DFT results

Co2AgAl (P-6m2) was studied in PBE (remark: doubtful), where its average DOS within approximately ±0.2 eV of the Fermi level equals 1.123 states/eV per atom.
In the lab, unstrained PbTe (rock salt, Fm-3m) shows a highest zone-centre phonon of 18 cm⁻¹ (5 K, optical spectroscopy). rock-salt lead telluride (Fm-3m, #225) (-1% strain applied along the [001] axis) was studied in PBE (remark: without LO-TO splitting), where its highest Γ-point phonon frequency equals 41 cm-1.
K2GeBr6 (P21/c) was studied in PBE, where its atomic volume equals 34 Å³ per atom.
Ag1 Pt1 (P-6m2, #187) was studied in MACE-MPA-0 (machine-learned potential), where its atomic volume equals 16 Å³ per atom.
Ba1 Hf1 O6 Sc2 (R32, #155) was studied in r2SCAN, where its theoretical Eg equals 3.4 eV.
Hf1 O6 Pb2 Ti1 (P4mm, #99) (under biaxial strain of -1.5% in the (100) plane) was studied in PBE (remark: doubtful), where its c equals 4.233 Å and its shortest O nearest-neighbour distance equals 1.769 Å.
cubic perovskite potassium niobate was studied in PBE, where its theoretical minimum direct band gap equals 2.189 eV.
C6 Nb1 Ta2 Ti2 V1 (Amm2, #38) was studied in r2SCAN, where its longest Ta bond length in the first coordination shell equals 2.237 Å.
Within HSE06@PBE, a 2D sheet of zirconium dibromide (cell parameters taken from ZrI2) is found to have an E_vac − E_CBM of 3.6 eV.
Mo1 Se6 Te2 W3 (Pm, #6) was studied in PBE, where its orientationally averaged effective hole mass (harmonic average) equals 0.951 m_e.
Within SevenNet-0 (machine-learned potential), ordered FeSn0.25Si0.75 (R3, #146) (-0.5% strain applied along the [0001] axis) is found to have an E_strain of 0.131 meV per atom and a uniaxial stress (tension positive) of -0.683 GPa.
Within PBEsol, C1 K2 Pb2 S1 (P3m1, #156) (remark: doubtful: it includes the strain energy of another functional's geometry) is found to have a formation energy from the elements of 0.3 eV atom⁻¹.